Calculated properties

- NiRuSi4 (P4/mmm, No. 123): PET-OMat-S (machine-learned potential) atomic volume 14.3 Å^3/atom
- SnAuLi (P63/mmc, No. 194): GGA-PBE atomic volume 19.9 Å^3/atom [measured: volume = 19.01 Å³/atom (diffraction)]
- V3Nb2TaN6 (P31m, No. 157): GGA-PBEsol atomic volume 11.6 Å^3/atom
- Zn3CdHg2S6 (P1): GGA-PBE atomic volume 23.2 Å^3/atom
- SnCo2Sc2Si (Fmm2, No. 42): GGA-PBE atomic volume 16.3 Å^3/atom
- zinc-blende gallium arsenide (F-43m, No. 216): PET-OMat-S (machine-learned potential) atomic volume 23.8 Å^3/atom [measured: volume = 22.59 Å³/atom (diffraction)]
- Zn2CdTeSe2 (P3m1, No. 156): PET-OMat-S+D3(BJ) (machine-learned potential) atomic volume 26.5 Å^3/atom
- Nb2TiCN2 (Imm2, No. 44): PET-MAD-S 1.6 (machine-learned potential) atomic volume 10.6 Å^3/atom
- SiGe (C2/c, No. 15): GGA-PBEsol atomic volume 21.3 Å^3/atom
- Zr3WCoRuSi3 (Pm): GGA-PBE atomic volume 15.9 Å^3/atom
- Ge4Si (C2/m, No. 12): SevenNet-0 (machine-learned potential) atomic volume 22.8 Å^3/atom
- indium(I) bromide (Cmcm, No. 63): GGA-PBEsol atomic volume 30.3 Å^3/atom [measured: volume = 32.67 Å³/atom (diffraction)]
- B2 ScAg: PET-MAD-S 1.6 (machine-learned potential) atomic volume 20.0 Å^3/atom [measured: volume = 19.86 Å³/atom (diffraction)]
- L12 ScIr3 (Pm-3m): PET-MAD-S 1.6 (machine-learned potential) atomic volume 15.1 Å^3/atom
- Ti2GaAl (Pmmm): GGA-PBE atomic volume 16.0 Å^3/atom
- In2AsSb (Pmn21, No. 31): PET-OMat-S (machine-learned potential) atomic volume 32.9 Å^3/atom
- hcp yttrium (P63/mmc, No. 194): r²SCAN atomic volume 33.5 Å^3/atom [measured: volume = 33.18 Å³/atom (diffraction)]
- rutile-type chromium dioxide: MACE-MPA-0 (machine-learned potential) atomic volume 10.1 Å^3/atom [measured: volume = 9.50 Å³/atom (diffraction)]
- PdHfSi (Pnma, No. 62): PET-MAD-S 1.6 (machine-learned potential) atomic volume 16.0 Å^3/atom [measured: volume = 16.05 Å³/atom (diffraction)]
- hcp magnesium (P63/mmc, No. 194): GGA-PBE atomic volume 22.9 Å^3/atom [measured: volume = 23.79 Å³/atom (diffraction)]
- Ni3Bi3S8 (R-3m, No. 166): GGA-PBE atomic volume 21.2 Å^3/atom
- Al5Cu (Cmmm, No. 65): PET-MAD-S 1.6 (machine-learned potential) atomic volume 15.0 Å^3/atom
- Hf2MgN3I (P4/mmm, No. 123): PET-OMat-S (machine-learned potential) atomic volume 15.1 Å^3/atom
- Fe4GeSi3 (R3, No. 146): PET-OMat-S (machine-learned potential) atomic volume 11.4 Å^3/atom
- Al2SbAs (P-4m2, No. 115): SCAN atomic volume 26.0 Å^3/atom
- Pt2Zr2Si3Ge (Pmm2, No. 25): LDA atomic volume 16.2 Å^3/atom
- hafnium silicon selenide (P4/nmm, No. 129): GGA-PBEsol atomic volume 17.5 Å^3/atom [measured: volume = 18.27 Å³/atom (diffraction)]
- ZrHfGe2O8 (C222, No. 21): SevenNet-0 (machine-learned potential) atomic volume 12.8 Å^3/atom
- Si2GeO6 (C2, No. 5): SevenNet-0 (machine-learned potential) atomic volume 13.7 Å^3/atom
- cubic BaZrO3 (Pm-3m): MACE-MPA-0+D3(BJ) (machine-learned potential) atomic volume 15.2 Å^3/atom [measured: volume = 14.73 Å³/atom (diffraction)]
- GaInPAs (Cm, No. 8): PET-OMAD-S (machine-learned potential) atomic volume 24.1 Å^3/atom
- MgPb4Se3Te2 (Cm): SevenNet-0 (machine-learned potential) atomic volume 30.4 Å^3/atom